Within DFT (r2SCAN), intermetallic Ti4Hg4Zn3 (space group I4/mmm, tetragonal) is found to have a largest atomic moment of 0.93 μB, a magnetisation of 0.00 T, a size of the spin polarisation at Fermi level of 0.00 % and a lead of parallel spins over the best other order of -16 meV per magnetic atom.
Within DFT (r2SCAN), Y7AlTcSi7O28 (space group P1, triclinic) (remark: the magnetic order is undecided) is found to have a largest atomic moment of 1.79 μB, a magnetisation of 0.06 T and a lead of parallel spins over the best other order of 0.0 meV per magnetic atom.
Ni3Pt5 (space group Im-3m) was studied in DFT (r2SCAN), where its largest atomic moment equals 1.01 μB, its magnetisation equals 0.49 T, its size of the spin polarisation at Fermi level equals 65 % and its lead of parallel spins over the best other order equals 23 meV per magnetic atom.
barium ruthenium oxide (Ba7Ru8O32) (space group P1, triclinic) was studied in r²SCAN+U (remark: the magnetic order is undecided), where its largest atomic moment equals 0.80 μB, its magnetisation equals 0.08 T, its size of the spin polarisation at Fermi level equals 95 % and its lead of parallel spins over the best other order equals -1 meV per magnetic atom.
FeAl8(AsO4)9 (space group C2, monoclinic) was studied in r²SCAN+U (remark: the magnetic order is undecided), where its largest atomic moment equals 3.83 μB, its magnetisation equals 0.08 T and its lead of parallel spins over the best other order equals 0.0 meV per magnetic atom.
intermetallic CrIrAu (space group P4/nmm, tetragonal) was studied in DFT (r2SCAN), where its largest atomic moment equals 2.98 μB, its magnetisation equals 0.00 T, its size of the spin polarisation at Fermi level equals 0.00 % and its lead of parallel spins over the best other order equals -152 meV per magnetic atom.
Within r²SCAN+rVV10, Rb7SrCe3GdS12 (space group P2, monoclinic) (remark: the magnetic order is undecided) is found to have a largest atomic moment of 6.97 μB, a magnetisation of 0.12 T and a lead of parallel spins over the best other order of 0.0 meV per magnetic atom.
Within DFT (r2SCAN), NaCaGd2AlTiO8 (space group P-42_1m, tetragonal) (remark: the magnetic order is undecided) is found to have a largest atomic moment of 6.85 μB, a magnetisation of 0.00 T and a lead of parallel spins over the best other order of -2.5 meV per magnetic atom.
Within r²SCAN+U, copper manganese titanium oxide (CuMnTiO4) (space group Imma, orthorhombic) is found to have a largest atomic moment of 3.52 μB, a magnetisation of 0.00 T and a lead of parallel spins over the best other order of -30 meV per magnetic atom.
Within r²SCAN+rVV10, ScHf2Ge4VSe12 (space group C2, monoclinic) is found to have a largest atomic moment of 1.80 μB, a magnetisation of 0.00 T, a size of the spin polarisation at Fermi level of 0.00 % and a lead of parallel spins over the best other order of -39 meV per magnetic atom.
Within DFT (r2SCAN), Sr8CuCoFe6O24 (space group Pm-3m, cubic) is found to have a largest atomic moment of 2.88 μB, a magnetisation of 0.62 T, a size of the spin polarisation at Fermi level of 34 % and a lead of parallel spins over the best other order of 6 meV per magnetic atom.
Within DFT (r2SCAN), intermetallic Fe2CoPd3 (space group P4/mmm, tetragonal) is found to have a largest atomic moment of 3.25 μB, a magnetisation of 1.29 T, a size of the spin polarisation at Fermi level of 49 % and a lead of parallel spins over the best other order of 6 meV per magnetic atom.
manganese nitride (Mn3N) (space group Cmmm, orthorhombic) was studied in DFT (r2SCAN), where its largest atomic moment equals 4.06 μB, its magnetisation equals 0.06 T, its size of the spin polarisation at Fermi level equals 25 % and its lead of parallel spins over the best other order equals -159 meV per magnetic atom.
Within r²SCAN+U, CoHfO3 (space group R-3) is found to have a largest atomic moment of 2.62 μB, a magnetisation of 0.00 T and a lead of parallel spins over the best other order of -2 meV per magnetic atom.
barium molybdenum oxide (Ba4Mo3O10) (space group I4/mmm, tetragonal) was studied in DFT (r2SCAN), where its largest atomic moment equals 0.90 μB, its magnetisation equals 0.00 T and its size of the spin polarisation at Fermi level equals 0.00 %.
Within DFT (r2SCAN), intermetallic Ni2CuZn (space group P4/mmm, tetragonal) (remark: the magnetic order is undecided) is found to have a largest atomic moment of 0.48 μB, a magnetisation of 0.17 T, a size of the spin polarisation at Fermi level of 61 % and a lead of parallel spins over the best other order of 2 meV per magnetic atom.
Within DFT (r2SCAN), V5S8 (pentavanadium octasulfide) (space group C2/m, monoclinic) (remark: the magnetic order is undecided) is found to have a largest atomic moment of 1.78 μB, a magnetisation of 0.21 T, a size of the spin polarisation at Fermi level of 65 % and a lead of parallel spins over the best other order of -17 meV per magnetic atom. Experiment gives it an ordered moment of 1.5 μB (for V, neutron diffraction).
gadolinium niobium oxide (GdNb2O6) (space group P-1, triclinic) was studied in r²SCAN+rVV10, where its largest atomic moment equals 6.86 μB and its magnetisation equals 0.00 T.
Within DFT (r2SCAN), Co15Ga16Sn (space group Fm-3m) (remark: the magnetic order is undecided) is found to have a largest atomic moment of 1.10 μB, a magnetisation of 0.04 T, a size of the spin polarisation at Fermi level of 3 % and a lead of parallel spins over the best other order of -7 meV per magnetic atom.
Within r²SCAN+rVV10, ZnNiP2S6 (space group P2_1, monoclinic) is found to have a largest atomic moment of 1.42 μB, a magnetisation of 0.00 T and a lead of parallel spins over the best other order of -2 meV per magnetic atom.
Within DFT (r2SCAN), zirconium manganese silicide (Zr2Mn3Si) (space group P6_3/mmc, hexagonal) (remark: the magnetic order is undecided) is found to have a largest atomic moment of 3.25 μB, a magnetisation of 0.00 T, a size of the spin polarisation at Fermi level of 0.00 % and a lead of parallel spins over the best other order of -46 meV per magnetic atom.
PaV2Ge2C (space group P4/mmm, tetragonal) was studied in DFT (r2SCAN) (remark: the magnetic order is undecided), where its largest atomic moment equals 0.33 μB, its magnetisation equals 0.04 T, its size of the spin polarisation at Fermi level equals 24 % and its lead of parallel spins over the best other order equals 2 meV per magnetic atom.
Within r²SCAN+rVV10, K5GdO4 (space group Pmmn) (remark: the magnetic order is undecided) is found to have a largest atomic moment of 6.80 μB, a magnetisation of 0.37 T and a lead of parallel spins over the best other order of 0.0 meV per magnetic atom.
vanadium sulfide (V5S9) (space group C2/m, monoclinic) was studied in DFT (r2SCAN), where its largest atomic moment equals 1.55 μB, its magnetisation equals 0.32 T, its size of the spin polarisation at Fermi level equals 100 % and its lead of parallel spins over the best other order equals 8 meV per magnetic atom.